{"compound": "diamond-structure lead", "space_group": "Fd-3m", "method": "PBE", "DOS within ~0.2 eV of EF [states/eV per atom]": 0.303, "average Fermi velocity [10⁵ m/s]": 7.676, "shear modulus (VRH average) [GPa]": 8.90, "isotropic Young's modulus in the Voigt–Reuss–Hill (VRH) scheme [GPa]": 23.96, "single-crystal elastic constant C11 [GPa]": 32.71, "single-crystal elastic constant C12 [GPa]": 22.42, "experiment": "Pb (Fm-3m): Young's modulus = 16 GPa (thin rod); Pb (fcc, Fm-3m): shear modulus = 5.5 GPa"}
{"compound": "orthorhombic Al3P2As", "space_group": "Imm2", "method": "revPBE", "direction-averaged hole mass mh (harmonic mean) [m_0]": 0.319}
{"compound": "monoclinic SnSi11", "space_group": "C2", "method": "PET-OMat-S (machine-learned potential)", "V/N [Å³/atom]": 21.4}
{"compound": "trigonal Ag3In", "space_group": "P-3m1", "method": "PET-OMat-S (machine-learned potential)", "lowest Γ-point phonon frequency excluding acoustic modes (imaginary reported as negative) [cm^-1]": 41.62}
{"compound": "tetragonal YGaAl2N4", "space_group": "P-42m", "system": "[001] axis strained uniaxially by +0.5%", "method": "LDA", "calculated direct band gap [eV]": 2.583}
{"compound": "monoclinic ruthenium tetroxide", "space_group": "C2/c", "system": "-1.5% isotropic strain within the (100) plane", "method": "rev-vdW-DF2", "E(ε) − E(0) [meV/atom]": 1.090, "avg. in-plane stress (+ = tension) [GPa]": -0.435}
{"compound": "hexagonal ScPbPI2", "space_group": "P-6m2", "method": "rVV10", "V/N [Å³/atom]": 39.0}
{"compound": "MnPS3", "system": "sheet, on the lattice of MnPSe3", "method": "PBE", "largest atomic spin magnetic moment [μ_B]": 4.316}
{"compound": "tetragonal AgO4I", "space_group": "I-42m", "system": "ε_biax = +2% in the (001) plane, all other strains zero", "method": "PBE+D3(BJ)", "remark": "doubtful: the gap is so narrow that the bands may be inverted", "direction-averaged hole mass mh (harmonic mean) [m_0]": 1.972}
{"compound": "orthorhombic LiAg3O2", "space_group": "Ibam", "system": "+1% isotropic strain within the (001) plane", "method": "PBE", "direction-averaged hole mass mh (harmonic mean) [m_0]": 0.592, "E(ε) − E(0) [meV/atom]": 0.911, "avg. in-plane stress (+ = tension) [GPa]": 1.161}
{"compound": "tetragonal HfSn2O6", "space_group": "I4/mmm", "method": "PBEsol", "V/N [Å³/atom]": 10.9}
{"compound": "rhombohedral Cd5S3Se2", "space_group": "R-3m", "method": "MACE-MPA-0 (machine-learned potential)", "V/N [Å³/atom]": 22.0}
{"compound": "orthorhombic Ca2Ag3VO6", "space_group": "Fddd", "method": "PBE+U", "E_f [eV per atom]": -1.87}
{"compound": "orthorhombic Sr2Ca2As2O", "space_group": "Imm2", "method": "SevenNet-0 (machine-learned potential)", "lowest Γ-point phonon frequency excluding acoustic modes (imaginary reported as negative) [cm^-1]": 34.12}
{"compound": "Ruddlesden-Popper Sr2SnO4", "space_group": "I4/mmm", "system": "-0.5% biaxial strain in the (001) plane", "method": "PBEsol", "lattice strain Δd/d0 of the (001) planes [%]": 0.322}
{"compound": "2H-tungsten diselenide", "system": "-2% isotropic strain within the (0001) plane", "method": "PET-OMat-S+D3(BJ) (machine-learned potential)", "remark": "without LO-TO splitting", "highest phonon wavenumber at q = 0 (without LO–TO splitting) [cm^-1]": 309, "experiment": "unstrained WSe2 (P63/mmc): highest zone-centre phonon = 310 cm⁻¹ (resonant Raman scattering)"}